Computed values

Na2Ti6C3O6 (C2/m, No. 12), (001) slab by DFT-r2SCAN => surface formation energy 0.78 J m-2
Cs3SiB11H2 (C2/m, No. 12) by r2SCAN+rVV10 => shear modulus 27 GPa, E-modulus 70 GPa
Hf6NbN8 (Fm-3m, No. 225) by DFT-PBEsol => shear modulus 176 GPa, E-modulus 430 GPa
SrPb6Cu2Se2S6 (P1, No. 1) by DFT-r2SCAN => total magnetic moment per atom 0.00 μB per atom
Nb4WO13 (P1, No. 1), compare: mixture by RPBE against the same mixture relaxed again => RPBE reaction energy for formation from the competing phases 80 meV atom⁻¹
CsNbTeO6 (P312, No. 149), (10-12) slab by DFT-r2SCAN => surface formation energy 0.45 J m-2
barium metaniobate (BaNb2O6) (Pmma, No. 51) by DFT-HSE06 => theoretical bandgap 3.31 eV; vs experiment: BaNb2O6 (C2221): band gap 3.84 eV (powder, diffuse reflectance)
NaMoN2 (P63/mmc, No. 194) by DFT-r2SCAN (remark: the magnetic order is undecided) => total magnetic moment per atom 0.13 μB per atom
Hf3Ge2As4 (Pnma, No. 62), (101) slab by DFT-r2SCAN => r2SCAN molecular adsorption energy of H2 -0.24 eV
Li4Pr2BeSiO8 (P-42m, No. 111) by DFT-r2SCAN (remark: 4f moments left out) => total magnetic moment per atom 0.00 μB per atom
Pb2UO5 (Immm, No. 71) by HSE06+D3 => theoretical bandgap 3.20 eV
SrRh3O6 (Pnma) by DFT-r2SCAN => formation energy from the elements -1.42 eV atom⁻¹